Computed values

We ran Boltzmann equation in r2SCAN on ZnTe [F-43m] and found that its ratio of the best direction's lattice thermal conductivity to the worst's at 300 K by the Boltzmann equation in r2SCAN is 1.00, its lattice thermal conductivity in its worst direction at 300 K by the Boltzmann equation in r2SCAN is 18.97 W/(m K), its mean width of the phonons, as a share of their frequency, in r2SCAN at 300 K is 1.0 % and its mean lattice thermal conductivity at 300 K by the Boltzmann equation in r2SCAN is 18.97 W/(m K). In experiments on ZnTe (F-43m), the thermal conductivity is 18 W/(m K) (300 K). When NiVO₄ [C2/m, No. 12] is calculated with Boltzmann equation in r2SCAN (remark: without scattering by electrons or spins), the ratio of the best direction's lattice thermal conductivity to the worst's at 300 K by the Boltzmann equation in r2SCAN is 1.85, the lattice thermal conductivity in its worst direction at 300 K by the Boltzmann equation in r2SCAN is 5.79 W/(m K) and the mean lattice thermal conductivity at 300 K by the Boltzmann equation in r2SCAN is 8.83 W/(m K). When MnAl₂O₄ spinel [Fd3̄m, No. 227] is calculated with Boltzmann equation in r2SCAN (remark: without scattering by spins), the ratio of the best direction's lattice thermal conductivity to the worst's at 300 K by the Boltzmann equation in r2SCAN is 1.00, the lattice thermal conductivity in its worst direction at 300 K by the Boltzmann equation in r2SCAN is 17.30 W/(m K) and the mean lattice thermal conductivity in r2SCAN at 300 K is 17.3 W/(m K). When MgCr2Se4 [Fd-3m] is calculated with Boltzmann equation in r2SCAN (remark: without scattering by spins), the ratio of the best direction's lattice thermal conductivity to the worst's at 300 K by the Boltzmann equation in r2SCAN is 1.00, the lattice thermal conductivity in its worst direction at 300 K by the Boltzmann equation in r2SCAN is 13.01 W/(m K) and the mean lattice thermal conductivity in r2SCAN at 300 K is 13.01 W/(m K). When TiSn₄O₁₀ [P1̄, No. 2] is calculated with Boltzmann equation in r2SCAN, the ratio of the best direction's lattice thermal conductivity to the worst's at 300 K by the Boltzmann equation in r2SCAN is 1.33, the lattice thermal conductivity in r2SCAN at 300 K in the worst direction is 16.6 W/(m K), the mean width of the phonons, as a share of their frequency, at 300 K by the Boltzmann equation in r2SCAN is 1.23 % and the mean lattice thermal conductivity at 300 K by the Boltzmann equation in r2SCAN is 19.31 W/(m K). When CdGa4Bi4S [R3m] is calculated with Boltzmann equation in r2SCAN+rVV10 (remark: without scattering by electrons; metallic, and in good metals electrons carry most of the heat; the lattice part leaves out scattering by electrons, so may be too high), the ratio of the best direction's lattice thermal conductivity to the worst's at 300 K by the Boltzmann equation in r2SCAN is 1.43, the lattice thermal conductivity in its worst direction at 300 K by the Boltzmann equation in r2SCAN is 5.68 W/(m K) and the mean lattice thermal conductivity at 300 K by the Boltzmann equation in r2SCAN is 7.30 W/(m K). When Gd5Ru2O12 [C2/m] is calculated with Boltzmann equation in r2SCAN (remark: without scattering by spins), the ratio of the best direction's lattice thermal conductivity to the worst's at 300 K by the Boltzmann equation in r2SCAN is 1.42, the lattice thermal conductivity in its worst direction at 300 K by the Boltzmann equation in r2SCAN is 8.09 W/(m K), the mean lattice thermal conductivity at 300 K by the Boltzmann equation in r2SCAN is 9.51 W/(m K) and the mean lattice thermal conductivity in r2SCAN at 300 K in grains of 20 nm is 3.29 W/(m K). We ran Boltzmann equation in r2SCAN on monoclinic Cu2GeS3 [Cc] and found that its ratio of the best direction's lattice thermal conductivity to the worst's at 300 K by the Boltzmann equation in r2SCAN is 1.12, its lattice thermal conductivity in its worst direction at 300 K by the Boltzmann equation in r2SCAN is 5.69 W/(m K), its mean width of the phonons, as a share of their frequency, at 300 K by the Boltzmann equation in r2SCAN is 3.46 % and its mean lattice thermal conductivity at 300 K by the Boltzmann equation in r2SCAN is 6.01 W/(m K). Experiment gives it a thermal conductivity of 1.2 W/(m K) (polycrystal, 298 K). When MgAlCrO₄ spinel [Imma, No. 74] is calculated with Boltzmann equation in r2SCAN (remark: without scattering by spins), the ratio of the best direction's lattice thermal conductivity to the worst's at 300 K by the Boltzmann equation in r2SCAN is 1.16, the lattice thermal conductivity in its worst direction at 300 K by the Boltzmann equation in r2SCAN is 37.88 W/(m K) and the mean lattice thermal conductivity at 300 K by the Boltzmann equation in r2SCAN is 41.68 W/(m K). We ran Boltzmann equation in r2SCAN on Y2AgTe [Cmcm] (remark: without scattering by electrons; metallic, and in good metals electrons carry most of the heat; the lattice part leaves out scattering by electrons, so may be too high) and found that its ratio of the best direction's lattice thermal conductivity to the worst's at 300 K by the Boltzmann equation in r2SCAN is 3.06, its lattice thermal conductivity in its worst direction at 300 K by the Boltzmann equation in r2SCAN is 1.67 W/(m K) and its mean lattice thermal conductivity in r2SCAN at 300 K is 3.7 W/(m K). We ran Boltzmann equation in r2SCAN+rVV10 on AgIn₂SbTe₂ [I4̄m2, No. 119] and found that its ratio of the best direction's lattice thermal conductivity to the worst's at 300 K by the Boltzmann equation in r2SCAN is 1.61, its lattice thermal conductivity in its worst direction at 300 K by the Boltzmann equation in r2SCAN is 1.55 W/(m K), its mean width of the phonons, as a share of their frequency, in r2SCAN with dispersion forces at 300 K is 3.6 % and its mean lattice thermal conductivity at 300 K by the Boltzmann equation in r2SCAN is 2.19 W/(m K). We ran Boltzmann equation in r2SCAN+rVV10 on Mg₂ZnTe₃ [Cc, No. 9] and found that its ratio of the best direction's lattice thermal conductivity to the worst's at 300 K by the Boltzmann equation in r2SCAN is 1.14, its lattice thermal conductivity in its worst direction at 300 K by the Boltzmann equation in r2SCAN is 9.39 W/(m K), its mean width of the phonons, as a share of their frequency, at 300 K by the Boltzmann equation in r2SCAN is 0.90 % and its mean lattice thermal conductivity in r2SCAN with dispersion forces at 300 K is 9.97 W/(m K). When Ra2MnS3 [Pnma] is calculated with Boltzmann equation in r2SCAN+rVV10 (remark: without scattering by spins), the ratio of the best direction's lattice thermal conductivity to the worst's at 300 K by the Boltzmann equation in r2SCAN is 1.57, the lattice thermal conductivity in its worst direction at 300 K by the Boltzmann equation in r2SCAN is 1.88 W/(m K) and the mean lattice thermal conductivity in r2SCAN with dispersion forces at 300 K is 2.28 W/(m K). When CdPo [F4̄3m, No. 216] is calculated with Boltzmann equation in r2SCAN (remark: without scattering by electrons), the ratio of the best direction's lattice thermal conductivity to the worst's at 300 K by the Boltzmann equation in r2SCAN is 1.00, the lattice thermal conductivity in its worst direction at 300 K by the Boltzmann equation in r2SCAN is 3.71 W/(m K) and the mean lattice thermal conductivity in r2SCAN at 300 K is 4 W/(m K). We ran Boltzmann equation in r2SCAN+rVV10 on Ag₂ZnSnTe₃Se [Cm, No. 8] (remark: without scattering by electrons) and found that its ratio of the best direction's lattice thermal conductivity to the worst's at 300 K by the Boltzmann equation in r2SCAN is 1.47, its lattice thermal conductivity in its worst direction at 300 K by the Boltzmann equation in r2SCAN is 0.88 W/(m K) and its mean lattice thermal conductivity at 300 K by the Boltzmann equation in r2SCAN is 1.11 W/(m K). When CuHg₂InS₄ [Pmn2₁, No. 31] is calculated with Boltzmann equation in r2SCAN (remark: without scattering by electrons), the ratio of the best direction's lattice thermal conductivity to the worst's at 300 K by the Boltzmann equation in r2SCAN is 1.77, the lattice thermal conductivity in r2SCAN at 300 K in the worst direction is 0.96 W/(m K) and the mean lattice thermal conductivity at 300 K by the Boltzmann equation in r2SCAN is 1.24 W/(m K). We ran Boltzmann equation in r2SCAN on Cu₂ZnGeTe₃S [Cm, No. 8] (remark: without scattering by electrons) and found that its ratio of the best direction's lattice thermal conductivity to the worst's at 300 K by the Boltzmann equation in r2SCAN is 1.18, its lattice thermal conductivity in its worst direction at 300 K by the Boltzmann equation in r2SCAN is 5.96 W/(m K) and its mean lattice thermal conductivity at 300 K by the Boltzmann equation in r2SCAN is 6.64 W/(m K). We ran Boltzmann equation in r2SCAN on La₆IrO₁₂ [R3̄, No. 148] (remark: without scattering by spins) and found that its ratio of the best direction's lattice thermal conductivity to the worst's at 300 K by the Boltzmann equation in r2SCAN is 1.25, its lattice thermal conductivity in its worst direction at 300 K by the Boltzmann equation in r2SCAN is 3.72 W/(m K), its mean lattice thermal conductivity at 300 K by the Boltzmann equation in r2SCAN is 4.03 W/(m K) and its mean lattice thermal conductivity in r2SCAN at 300 K in grains of 50 nm is 2.3 W/(m K). When GdZnAsO [P4/nmm, No. 129] is calculated with Boltzmann equation in r2SCAN (remark: without scattering by spins), the ratio of the best direction's lattice thermal conductivity to the worst's at 300 K by the Boltzmann equation in r2SCAN is 2.80, the lattice thermal conductivity in its worst direction at 300 K by the Boltzmann equation in r2SCAN is 2.76 W/(m K) and the mean lattice thermal conductivity at 300 K by the Boltzmann equation in r2SCAN is 6.07 W/(m K). When Cd₅OS₄ [I4̄m2, No. 119] is calculated with Boltzmann equation in r2SCAN, the ratio of the best direction's lattice thermal conductivity to the worst's at 300 K by the Boltzmann equation in r2SCAN is 1.54, the lattice thermal conductivity in its worst direction at 300 K by the Boltzmann equation in r2SCAN is 4.33 W/(m K), the mean width of the phonons, as a share of their frequency, in r2SCAN at 300 K is 1.3 % and the mean lattice thermal conductivity at 300 K by the Boltzmann equation in r2SCAN is 5.89 W/(m K). We ran Boltzmann equation in r2SCAN on HfMoSb₄ [Cm, No. 8] (remark: without scattering by electrons) and found that its ratio of the best direction's lattice thermal conductivity to the worst's at 300 K by the Boltzmann equation in r2SCAN is 1.15, its lattice thermal conductivity in its worst direction at 300 K by the Boltzmann equation in r2SCAN is 6.84 W/(m K) and its mean lattice thermal conductivity at 300 K by the Boltzmann equation in r2SCAN is 7.40 W/(m K). When InAl₂N₃ [Cmc2₁, No. 36] is calculated with Boltzmann equation in r2SCAN+rVV10, the ratio of the best direction's lattice thermal conductivity to the worst's at 300 K by the Boltzmann equation in r2SCAN is 1.08, the lattice thermal conductivity in its worst direction at 300 K by the Boltzmann equation in r2SCAN is 62.83 W/(m K), the mean width of the phonons, as a share of their frequency, in r2SCAN with dispersion forces at 300 K is 0.4 % and the mean lattice thermal conductivity at 300 K by the Boltzmann equation in r2SCAN is 65.65 W/(m K). When MnZr2Se4 [C2/m] is calculated with Boltzmann equation in r2SCAN (remark: without scattering by electrons or spins; metallic, and in good metals electrons carry most of the heat; the lattice part leaves out scattering by electrons, so may be too high), the ratio of the best direction's lattice thermal conductivity to the worst's at 300 K by the Boltzmann equation in r2SCAN is 1.59, the lattice thermal conductivity in its worst direction at 300 K by the Boltzmann equation in r2SCAN is 2.25 W/(m K) and the mean lattice thermal conductivity in r2SCAN at 300 K is 2.76 W/(m K). We ran Boltzmann equation in r2SCAN+rVV10 on Ti₄InAlN₂ [P3̄m1, No. 164] (remark: without scattering by electrons; metallic, and in good metals electrons carry most of the heat; the lattice part leaves out scattering by electrons, so may be too high) and found that its ratio of the best direction's lattice thermal conductivity to the worst's at 300 K by the Boltzmann equation in r2SCAN is 4.82, its lattice thermal conductivity in its worst direction at 300 K by the Boltzmann equation in r2SCAN is 6.10 W/(m K) and its mean lattice thermal conductivity at 300 K by the Boltzmann equation in r2SCAN is 21.64 W/(m K).